First-principles data

At the HSEsol level, a (112̄0) slab of Ga₄HgAs₄S [R3m, #160] (film thickness 4.0 Å) (remark: doubtful: the cells may differ in a second way, such as a distortion that only some of them made, so their differences needn't come from the stated change) shows a computed minimum vertical band gap of 2.246 eV. At the mTASK level, a (112̄0) slab of ordered MgS₀.₅Te₀.₅ [R3m, #160] (film thickness 10.6 Å) shows a computed minimum vertical band gap of 4.532 eV. At the HSE level, a (010) slab of InAgMg₂Se₄ [Cm, #8] (film thickness 6.4 Å) shows a computed minimum vertical band gap of 1.868 eV. At the rSCAN level, C40 chromium disilicide [P6₂22, #180] shows a computed minimum vertical band gap of 0.761 eV. Experimentally, it has a smallest direct gap of 0.67 eV (optical absorption). According to vdW-DF-cx, a (100) slab of MgRb₂Cl₂Br₂ [I4/mmm, #139] (film thickness 10.0 Å) has a computed minimum vertical band gap of 4.175 eV. According to HSE06+D3(BJ), ordered Hf₀.₂₅Zr₀.₇₅S₂ [P2/m, #10] has a computed minimum vertical band gap of 1.843 eV and a hole conductivity effective mass (directional harmonic mean) of 0.762 mₑ. At the TASK level, a 2D form of CdCl2-type nickel dioxide (2-layer slab) shows a computed minimum vertical band gap of 1.846 eV. At the HISS level, YCuS2 [P212121] shows a computed minimum vertical band gap of 2.523 eV. At the HSE level, TlLu₂F₇ [Cmmm, #65] shows a computed minimum vertical band gap of 6.878 eV. At the rMS-RPBEl level, AlHg₂AgSe₄ [I4̄2m, #121] shows a computed minimum vertical band gap of 0.260 eV. According to AM05, a (100) slab of ordered In₀.₈Al₀.₂P₀.₆Sb₀.₄ [I4̄m2, #119] (film thickness 8.6 Å) has a computed minimum vertical band gap of 0.971 eV. According to HISS, La5PAs4 [Immm] has a computed minimum vertical band gap of 0.608 eV. At the HSE06+D3 level, a 2D form of Cu₂TeBr₆ [R3̄, #148] (1 layer thick) shows a computed minimum vertical band gap of 2.637 eV. At the GGA-PBEsol level, a (001) slab of ordered Zr₀.₅Ti₀.₅O₂ [C2/m, #12] (film thickness 7.2 Å) shows a computed minimum vertical band gap of 3.072 eV. Experiment gives bulk Zr0.5Ti0.5O2 (alloy, Pbcn) a band gap of 3.65 eV (diffuse reflectance at room temperature). At the HSE level, a (100) slab of Al₂InNP₂ [Imm2, #44] (film thickness 3.8 Å) shows a computed minimum vertical band gap of 3.497 eV. At the HSEsol level, a 2D form of ZrHf₂S₄Se₂ [C2, #5] (2-layer slab) shows a computed minimum vertical band gap of 2.162 eV.